Calculated properties

1. scheelite-type barium molybdate [I4₁/a]: HSE06+BSE ground-state direct-exciton binding energy 2.018 eV, first bright exciton energy EX 3.813 eV, refractive index at λ = 589 nm from the Bethe–Salpeter equation 1.955
2. MgLaPtAu [R3m]: PBEsol ΔHf -0.83 eV/atom
3. NbAgKRbO₄ [I4̄]: r2SCAN cell volume per atom 20.2 Å3/atom
4. Al₄MgAs₄Se [R3m]: PET-OMat-S (machine-learned potential) elastic stiffness coefficient c44 26.13 GPa, Poisson's ratio (Voigt–Reuss–Hill average) 0.272, aggregate compressional wave velocity VP 5.485 km/s, shear sound speed (polycrystalline) 3.068 km/s, Debye temperature from elastic wave velocities 351.6 K
5. Li2HgSnSSe3 [Cm]: r2SCANh theoretical electronic band gap 1.89 eV
6. LiZnAs [P4/nmm]: PBEsol (remark: without LO-TO splitting) highest optical phonon frequency at Γ 316 cm^-1
7. Al₄GaN₂As₃ [R3m]: r2SCAN density 4.090 g cm⁻³, mean nearest-neighbour distance 2.152 Å, unit-cell edge length a 3.648 Å, unit-cell parameter c 45.49 Å, average distance from the N site to its 4 nearest neighbors 2.102 Å
8. PtNiGeO₆ [Cm]: PBEsol+DMFT highest long-lived on-site d-electron moment in the paramagnetic (PM) phase 0.000 μB, maximum short-time (τ = 0) d-shell moment 1.202 μB
9. SiO2 [I41/amd]: r2SCAN+D3(BJ) cell volume per atom 8.5 Å3/atom [experiment: SiO2 (P3221): volume 12.56 Å³/atom (diffraction)]
10. Mo₂LaSi₂C [P4/mmm]: vdW-DF3-opt2 ΔHf -0.52 eV/atom
11. HgCd₃S₃Te [Cm]: Stillinger-Weber (force field) G_VRH 30.34 GPa, E_VRH 77.23 GPa, highest Γ-point phonon frequency of the simulation cell 362.6 cm^-1, Poisson's ratio (Voigt–Reuss–Hill average) 0.273, aggregate compressional wave velocity VP 4.066 km/s, shear sound speed (polycrystalline) 2.273 km/s
12. Pt₄MgY₃Sb₄ [P4̄3m]: LDA DOS near EF (about ±0.4 eV) 0.287 states/eV per atom, mixing energy relative to MgPtSb and YPtSb in the F4̄3m structure 25.98 meV atom⁻¹
13. ordered Ga₀.₂₅Al₀.₇₅N [P3m1]: HSE06 cell volume per atom 10.6 Å3/atom
14. Ga3P2As [Imm2], on the lattice of Al3P2As: rVV10 theoretical lowest direct bandgap 1.064 eV
15. Hf₆SeS₅ [P6̄2m]: LAK (remark: doubtful: it includes the strain energy of another functional's geometry) mixing energy relative to HfSe and HfS in the P63/mmc structure 10.65 meV atom⁻¹
16. RbOsF6 [R-3m]: SevenNet-l3i5 (machine-learned potential) lowest zone-center optical phonon frequency (negative if imaginary) -25.34 cm^-1